PBEsol run on CoTi (Pm-3m, no. 221), (110) slab, 8.3 Å thick layer finished: surface formation energy = 1.98 J m-2
PBEsol run on C49 titanium disilicide (Cmcm, no. 63), W at the Ti position (W_Ti), 10% W-doped finished: mean density of states in a window of roughly ±0.4 eV centred on EF = 0.333 states/eV per atom
PBEsol run on In2GaN3 (Cm, no. 8) finished: unit-cell edge length a = 12.61 Å, b-axis lattice constant = 3.404 Å, unit-cell parameter c = 8.108 Å, β (conventional cell) = 104.8 degrees
HSEsol run on ordered HgS0.5Se0.5 (P3m1, no. 156), (11-20) slab, 6.4 Å thick layer finished: E_vac − E_CBM = 4.25 eV
PET-MAD-S 1.6 (machine-learned potential) run on Sn3Pb3Ge6Si8 (Pm, no. 6) finished: transverse wave speed cT in a polycrystalline solid = 2.453 km s⁻¹, Debye temperature from elastic constants = 274.1 K
MACE-MPA-0+D3(BJ) (machine-learned potential) run on antifluorite lithium oxide finished: average volume per atom = 8.0 Å^3/atom [lab value: volume 8.23 Å³/atom (diffraction)]
PBE0@PBE run on LiAgCl2 (R-3m, no. 166), (11-20) slab, 7.4 Å thick layer finished: calculated Eg = 4.89 eV
r²SCAN run on TaNb5N6 (P-62m) finished: formation enthalpy = -1.34 eV per atom
LDA run on AlFe2Si (Fm-3m, no. 225) (remark: doubtful: it includes the strain energy of another functional's geometry) finished: formation enthalpy = -0.64 eV per atom
PBE run on SrPb2MgNb2O9 (P-3m1, no. 164) finished: ρ = 7.065 g cm⁻³, average nearest-neighbor distance = 2.130 Å, unit-cell edge length a = 5.733 Å, unit-cell parameter c = 7.071 Å, Sr–neighbour distance averaged over the 12 closest atoms = 2.842 Å, Pb–neighbour distance averaged over the 12 closest atoms = 2.892 Å
HSE06@PBE run on ordered In0.5Ga0.5N (P3m1, no. 156), (11-20) slab, 8.4 Å thick layer finished: calculated Eg = 1.68 eV [lab value: In0.5Ga0.5N (alloy, wurtzite, P63mc): band gap 1.75 eV (film, 295 K, optical absorption)]
r2SCAN+SOC run on TiTaSi4 (Amm2, no. 38), (010) slab, 7.1 Å thick layer (remark: doubtful: it includes the strain energy of another functional's geometry) finished: surface formation energy = 1.86 J m-2
rev-vdW-DF2 run on WPtS3Te (P3m1, no. 156) finished: mean density of states in a window of roughly ±0.4 eV centred on EF = 0.451 states/eV per atom
PBEsol run on CoAl4 (I4/m), (001) surface, 3.8 Å film finished: surface formation energy = 1.15 J m-2
PBEsol run on ordered Hf0.5Ti0.5N (P4/mmm, no. 123) finished: formation enthalpy = -1.92 eV per atom
MACE-MPA-0+D3(BJ) (machine-learned potential) run on Mg2Cd4SeTe5 (Cm) finished: formation enthalpy = -0.55 eV per atom
PBE+D3(BJ) run on In3TeSeS (Cm, no. 8) finished: average volume per atom = 30.7 Å^3/atom
PBE run on zinc-blende magnesium oxide, (110) slab, 16.3 Å thick layer finished: surface formation energy = 1.32 J m-2 [lab value: MgO (Fm-3m): mean surface energy 1 J/m² (298 K)]
PBEsol run on CdSnAs2 (cadmium tin arsenide) (R-3m, no. 166), (11-20) slab, 6.0 Å thick layer finished: surface formation energy = 0.72 J m-2
r²SCAN run on SnGe4SeTe4 (Cm), neutral Te vacancy (site 4 of 4), 30-atom cell, from the pure elements (remark: doubtful: it includes the strain energy of another functional's geometry) finished: defect formation energy = 2.42 eV
LDA run on BiS2 (bismuth disulfide) (C2/m, no. 12), (001) slab, 4.4 Å thick layer (remark: doubtful: it includes the strain energy of another functional's geometry) finished: surface formation energy = 0.33 J m-2
HSE06@PBE run on AgTlSe (Pnma, no. 62), (010) slab, 7.0 Å thick layer finished: calculated Eg = 1.73 eV
LDA run on Sc3Al2N5 (C2/m), neutral Sc vacancy (site 2 of 2), 30-atom cell (remark: doubtful: the moment doesn't fit the electron count, so bands are partly filled on this k-mesh) finished: net spin magnetisation per cell = 1.145 Bohr magnetons, highest spin magnetic moment among all atomic sites = 0.343 Bohr magnetons
PBEsol run on Cs2GeI6 (Fm-3m, no. 225), (111) slab, 19.6 Å thick layer finished: surface formation energy = 0.07 J m-2